C12H12N2Te2 (P-1), +3% uniaxial strain along [001], other dimensions held; r2SCAN+D3(BJ); elastic strain energy: 0.503 meV/atom; tension-positive uniaxial stress: 0.483 GPa
manganese distannide (I4/mcm), (110) in-plane biaxial strain of +1.2%; PBEsol; average volume per atom: 19.1 Å^3/atom [expt.: unstrained MnSn2 (I4/mcm): volume = 20.13 Å³/atom (diffraction)]
CrInTe4 (P2/m); r2SCAN (remark: doubtful: it includes the strain energy of another functional's geometry); ΔHf: -0.25 eV/atom
ordered Al1.5Ga0.5Se3 (Cm), (001) in-plane biaxial strain of -1.5%; HSE06; maximum distance from Se to its first-shell neighbors: 2.471 Å; perpendicular strain ε⊥ along the (001) normal: 0.652 %
ZnN (F-43m); HSE06; average volume per atom: 11.8 Å^3/atom
KBa2O6Br (R-3); HSE06; average volume per atom: 15.1 Å^3/atom
ordered ScAs0.5Sb0.5 (R-3m), (10-10) in-plane biaxial strain of +0.75%; HSE06; density of states N(E) averaged over approximately EF ± 0.2 eV: 0.117 states/eV per atom
Nb8Ru3Zn (P4/mmm); BEEF-vdW; ΔHf: -0.12 eV/atom
WCo4Rh4 (Cm); HSE12; net magnetization: 1.05 Bohr magnetons per atom
NaInBi (P1); PBEsol; average volume per atom: 31.6 Å^3/atom
ZrSnSe4 (Imm2); rev-vdW-DF2; ΔHf: -0.85 eV/atom
HgMg7S6Se2 (P3m1); r2SCAN; mh* (harmonic average over directions): 0.549 m_0